## NaGeBiTe3 (11-20) [P3m1, No. 156], 10.8 Å film
DFT-HSE06 results
calculated minimum direct band gap: 1.220 eV

## Hf2NbGa, (110) slab, about 7 Å thick, with In for the outermost Ga
DFT (LDA) results
work function Φ: 4.8 eV

## Ba4Ag2N, (010) film, about 12 Å thick (on the ordered crystal's own axes), with Ca for the outermost Ba
DFT-HSE06 results
calculated bandgap energy: 0.0 eV

## NiSb7Te6 [P1, No. 1], middle pair
SOGGA results
remark: doubtful
pair interaction energy (negative = attractive): -0.488 eV

## Pt7Au2 [P-31m, No. 162]
EAM (force field) results
V/N: 15 A^3/atom

## InGa3Se3S, neutral V_{Se} (next to 3 Ga) in a sheet, 48-atom cell, from the pure elements
DFT-PBEsol results
formation enthalpy: 2.8 eV

## TiAlN [I-4m2, No. 119], neutral Ti_{Al}, 30-atom cell
DFT-HSE06 results
remark: doubtful: the average over energy may be far from the value at the Fermi level itself, and can even change the other way
electronic density of states near the Fermi level (within about 0.4 eV): 0.344 states/eV per atom

## ZrO2 [Pca2_1, No. 29], Fe_{Zr}, 1 in 8
DFT-HSE06 results
ΔE_sub: 8.2 eV

## cubic Y2O3 [Ia-3, No. 206]
DFT-HSE06 results
lattice parameter a: 10.59 Å
experiment: a = 10.61 Å (cubic bixbyite, ceramic, 300 K, XRD)

## Y5InAl2 [Fmmm, No. 69], neutral Al_{Y} (4-fold site), 32-atom cell
DFT-HSE06 results
electronic density of states near the Fermi level (within about 0.4 eV): 0.665 states/eV per atom

## LaScC [Pmmn], (010) surface, 4.6 Å film
DFT-HSE06 results
electronic density of states near the Fermi level (within about 0.2 eV): 0.624 states/eV per atom

## Ba2Au3Si [Pmm2, No. 25], Ag_{Au} (next to 2 Si), 1 in 12
DFT-HSE06 results
ΔE_sub: 0.8 eV

## Rb2NbBr2I4 [C2/m, No. 12]
PBEsol+DMFT results
largest screened d-shell local moment in the paramagnetic phase: 0.986 μ_B
largest instantaneous d-electron local moment: 1.725 μ_B

## RuCo6 [R-3m, No. 166], Ni_{Ru}, 14.3% Ni
DFT-PBEsol results
lattice parameter a: 2.496 Å
length of lattice vector c: 42.26 Å
average bond length at the dopant site (12 nearest neighbors): 2.505 Å
volume change per atom: -0.754 %

## CaLa2Zn3 [P4/mmm]
DFT-HSE06 results
electronic density of states near the Fermi level (within about 0.4 eV): 0.645 states/eV per atom

## Zr4SnSe5Te5 [P3m1, No. 156]
r²SCAN+D3(BJ) results
electronic density of states near the Fermi level (within about 0.4 eV): 0.202 states/eV per atom

## TaNbAsP [Pc, No. 7], neutral Nb_{Ta} (site 2 of 2), 32-atom cell, from the pure elements
r²SCAN+SOC results
remark: doubtful: it includes the strain energy of another functional's geometry
formation enthalpy: -0.3 eV

## BaAu2InSn [P4/nmm, No. 129]
r²SCAN+SOC results
electronic density of states near the Fermi level (within about 0.2 eV): 0.497 states/eV per atom

## epsilon-FeSi [P213], Zn substituting for Si, 1 in 16
PBEsol+SOC results
remark: doubtful: the moment doesn't fit the electron count, so bands are partly filled on this k-mesh
cell spin magnetic moment: 14.39 μ_B
maximum local spin moment: 1.243 μ_B
max. abs. orbital moment on a single atom: 0.045 μ_B

## Pb5S4Se [I4/m], (110) surface, 13.3 Å film
SCAN+rVV10 results
remark: doubtful: it includes the strain energy of another functional's geometry
surface energy γ: 0.4 J/m²

## Al6AsP5 [Cm]
DFT-PBEsol results
hole eff. mass (directional harmonic avg.): 0.325 m₀
shear modulus (VRH average): 44.67 GPa
polycrystalline Young's modulus (Hill): 113.9 GPa
maximum phonon frequency at Γ (simulation cell): 434.2 cm-1
mixing energy relative to AlAs and AlP in the F-43m structure: 2.634 meV atom⁻¹
Hill-averaged Poisson ratio: 0.275

## W3Ir [Pm-3n, No. 223]
vdW-DF-C09 results
heat of formation: 0.0 eV atom⁻¹

## Be4Sn4P6BiSb [P1, No. 1]
DFT-PBEsol results
remark: doubtful: it relaxed to a cell whose proportions differ from the given one's by over 8%
shear sound speed (polycrystalline): 2.956 km/s
elastic Debye temperature θ_D: 350.8 K

## ZrNbGa [P4/nmm, No. 129], neutral Nb_{Zr}, 24-atom cell, from the pure elements
DFT-PBEsol results
formation enthalpy: 0.7 eV